Calculated properties

* trigonal As1 Ga3 P2 in P3m1, #156: PET-OMAD-S (machine-learned potential) elastic constant C44 38.07 GPa, Poisson's ratio (Hill average) 0.255, Vickers hardness (empirical estimate) 6.469 GPa, longitudinal speed of sound in a polycrystal 5.340 km/s, transverse speed of sound in a polycrystal 3.061 km/s, elastic Debye temperature 367.3 K
* tetragonal Hf1 N2 Zr1 in P4/mmm, #123: MACE-MPA-0 (machine-learned potential) elastic constant C44 99.60 GPa, Poisson's ratio (Hill average) 0.298, longitudinal speed of sound in a polycrystal 6.463 km/s, transverse speed of sound in a polycrystal 3.466 km/s, elastic Debye temperature 504.2 K
* trigonal Bi2 Mg3 in P$\bar{3}$m1, #164, constrained to the Mg$_{3}$Sb$_{2}$ lattice: DFT (LDA) elastic constant C44 23.40 GPa, Poisson's ratio (Hill average) 0.347, longitudinal speed of sound in a polycrystal 3.614 km/s, transverse speed of sound in a polycrystal 1.749 km/s, elastic Debye temperature 199.3 K; vs experimental value: unstrained Bi2 Mg3 (P-3m1): longitudinal speed of sound = 3.12 km/s (polycrystal, resonant ultrasound spectroscopy), transverse speed of sound = 1.52 km/s, Debye temperature = 175 K (single crystal, calorimetric, T^3 term of low-temperature heat capacity)
* Pb2SnSe2Te in I4/mmm: DFT (LDA) elastic constant C44 15.18 GPa, Poisson's ratio (Hill average) 0.269, longitudinal speed of sound in a polycrystal 3.425 km/s, transverse speed of sound in a polycrystal 1.925 km/s, elastic Debye temperature 209.6 K